First-principles data

With GGA-PBEsol, we obtain for orthorhombic Ru4CoNi3 (Imm2, #44) a density of states within about 0.2 eV of the Fermi level of 1.170 states/eV per atom, a spin polarisation near the Fermi level of -3.40 % and a largest spin moment on one atom of 1.011 μB.
With MN15, we obtain for KIn2GaI4 (P2/m) a theoretical smallest direct gap of 3.089 eV.
Calculations on orthorhombic Ta3Ru3AgAl (Pmm2, #25) with GGA-PBEsol yield a bulk modulus of 225 GPa.
Calculations on orthorhombic V11Ni (Immm, #71) with AM05 yield a density of states within about 0.4 eV of the Fermi level of 1.262 states/eV per atom.
Calculations on orthorhombic Au5In2 (Cccm, #66) with LDA yield a density of states within about 0.4 eV of the Fermi level of 0.323 states/eV per atom.
With MACE-MPA-0 (machine-learned potential), we obtain for rhombohedral Ca2NbBiO6 (R3, #146) a formation energy of -2.63 eV/atom.
With PET-OMat-S+D3(BJ) (machine-learned potential), we obtain for C6H8N2O2 (P21/c) (at 6 GPa) a volume of 6.9 Å³/atom. In experiments on C6H8N2O2 (P21/c) at ambient pressure, the volume is 9.31 Å³/atom (293 K, diffraction).
With HSE06, we obtain for monoclinic Cd2Mg8Se3STe6 (Pm, #6) a theoretical band gap of 1.95 eV.
With PET-OMat-S+D3(BJ) (machine-learned potential), we obtain for triclinic CH2As4 (P1, #1) (remark: doubtful: it relaxed to a cell whose proportions differ from the given one's by over 8%) a bulk modulus of 17 GPa.
With PET-OMat-S (machine-learned potential), we obtain for rhombohedral indium trihydride (R-3c, #167) (at 10 GPa) a volume of 9.3 Å³/atom.
Calculations on rhombohedral IGZO (R3m, #160) (+0.5% biaxial strain in the (10-10) plane) with mBJ (remark: doubtful) yield a hole mass (harmonic mean over directions) of 1.798 m_e.
Calculations on tetragonal NbCo3Al2 (P4/mmm, #123) with LDA yield a density of states within about 0.2 eV of the Fermi level of 0.524 states/eV per atom.
Calculations on tetragonal CrMoN2 (P4/mmm, #123) (at 3 GPa) with HSE03 (remark: doubtful) yield a theoretical band gap of 0.00 eV.
Calculations on cubic UCo4Sn (F-43m, #216) with PET-OMat-S (machine-learned potential) yield a volume of 14.1 Å³/atom.
With r²SCAN, we obtain for tetragonal CrPd2Ag (P4/mmm, #123) (at 16 GPa) a volume of 14.1 Å³/atom.
Calculations on Al5Sc3 (Cmmm) with LDA (remark: doubtful: it includes the strain energy of another functional's geometry) yield a formation energy of -0.46 eV/atom.